First-principles data

SevenNet-l3i5 (machine-learned potential) predicts that Zn₄HfZr₃O₁₂ (R3, no. 146) has a cell volume per atom of 12.1 Å^3/atom.
DFT (PBEsol) gives Cs₄Sn₃PbI₁₂ (Im-3m, no. 229) a cell volume per atom of 47.3 Å^3/atom.
PET-OMAD-S (machine-learned potential) gives Sc₄InB₂N₇ (Cm, no. 8) a cell volume per atom of 11.4 Å^3/atom.
rev-vdW-DF2 gives Na₂HF (P4/mmm, no. 123) a cell volume per atom of 12.9 Å^3/atom.
PBE+D3(BJ) predicts that LaYGeI₂ (R3m, no. 160) has a cell volume per atom of 34.0 Å^3/atom.
r²SCAN+D3(BJ) gives Hf2GeSiO8 (I-4) a cell volume per atom of 10.0 Å^3/atom.
r2SCAN meta-GGA predicts that Sc₃GaAlN₅ (I4mm, no. 107) has a cell volume per atom of 10.6 Å^3/atom.
DFT (PBE) gives TaNbFe₄Al₂ (R-3m, no. 166) a cell volume per atom of 13.0 Å^3/atom.
PET-OMAD-S (machine-learned potential) gives In₂SbGa₆Al₃P₁₂ (C2, no. 5) a cell volume per atom of 21.6 Å^3/atom.
PET-OMat-S (machine-learned potential) predicts that ordered Ga₀.₅Al₀.₅P (R3m, no. 160) has a cell volume per atom of 20.9 Å^3/atom.
BLYP predicts that LaLuTa2O8 (P2) has a cell volume per atom of 13.7 Å^3/atom.
PET-OMAD-S (machine-learned potential) predicts that ordered Sc₀.₅Ga₀.₅N (R-3m, no. 166) has a cell volume per atom of 10.3 Å^3/atom.
PET-OMAD-S (machine-learned potential) predicts that Rb₂Se₃ (Cmc2₁, no. 36) has a cell volume per atom of 32.2 Å^3/atom. Measurements on it find a volume of 34.02 Å³/atom (diffraction).
DFT (PBE) predicts that ferrite (Fe) has a cell volume per atom of 11.3 Å^3/atom. Measurements on Fe (Im-3m) find a volume of 11.73 Å³/atom (diffraction).
PET-MAD-S 1.6+D3(BJ) (machine-learned potential) predicts that Ga₃As₂Sb (P3m1, no. 156) has a cell volume per atom of 24.4 Å^3/atom.
MACE-MPA-0 (machine-learned potential) gives BaSrTi2O6 (R3m) a cell volume per atom of 12.9 Å^3/atom.
SevenNet-0 (machine-learned potential) gives ordered GaP₀.₅As₀.₅ (P3m1, no. 156) a cell volume per atom of 22.2 Å^3/atom.
DFT (PBEsol) predicts that AgMg2 (P63/mmc) has a cell volume per atom of 20.1 Å^3/atom.
DFT (PBEsol) gives rock-salt TiC (Fm-3m) a cell volume per atom of 9.9 Å^3/atom. In the lab, TiC (Fm-3m) shows a volume of 10.13 Å³/atom (diffraction).
PET-OMAD-S (machine-learned potential) gives Al₁₀As₂Sb₃P₅ (Pm, no. 6) a cell volume per atom of 23.3 Å^3/atom.
DFT (PBEsol) gives ordered Cd₀.₅Zn₀.₅O (R-3m, no. 166) a cell volume per atom of 11.3 Å^3/atom.
SevenNet-0 (machine-learned potential) predicts that HfZrMo₃W (R3m, no. 160) has a cell volume per atom of 18.4 Å^3/atom.
DFT (PBEsol) gives SrAg2As2 (P4/nmm) a cell volume per atom of 21.5 Å^3/atom.
CHGNet 0.3.0 (machine-learned potential) predicts that rutile SnO2 (P42/mnm) has a cell volume per atom of 12.6 Å^3/atom. In experiments on it, the volume is 11.97 Å³/atom (diffraction).
DFT (PBEsol) gives Hg2PBr (R3m) a cell volume per atom of 29.4 Å^3/atom.
DFT (PBEsol) predicts that W₂Mo (Fmmm, no. 69) has a cell volume per atom of 15.6 Å^3/atom.
DFT (PBEsol) predicts that HgMgZnSe3 (P1) has a cell volume per atom of 25.7 Å^3/atom.
r2SCAN meta-GGA predicts that fluorite-type Al₂Cu (Fm-3m, no. 225) has a cell volume per atom of 15.7 Å^3/atom. Experimentally, Al2Cu (I4/mcm) has a volume of 14.96 Å³/atom (diffraction).
DFT (PBE) predicts that polar orthorhombic ZrO₂ has a cell volume per atom of 11.6 Å^3/atom. As measured, it has a volume of 11.28 Å³/atom (diffraction).
MACE-MPA-0 (machine-learned potential) predicts that TiVSi₄ (P2/c, no. 13) has a cell volume per atom of 13.2 Å^3/atom.
AM05 predicts that Sr₂AgO₄ (I4/mmm, no. 139) has a cell volume per atom of 14.6 Å^3/atom.
r2SCAN meta-GGA predicts that PdSn₄ (Ccce, no. 68) has a cell volume per atom of 24.2 Å^3/atom. Experimentally, it has a volume of 23.55 Å³/atom (diffraction).